C5H4N4O (C2/c): calculated and measured properties

### Volume
| source | value | notes |
|---|---|---|
| r²SCAN+rVV10 | 9.58 Å³/atom | calculated |
| expt. | 9.99 Å³/atom | 123 K, diffraction |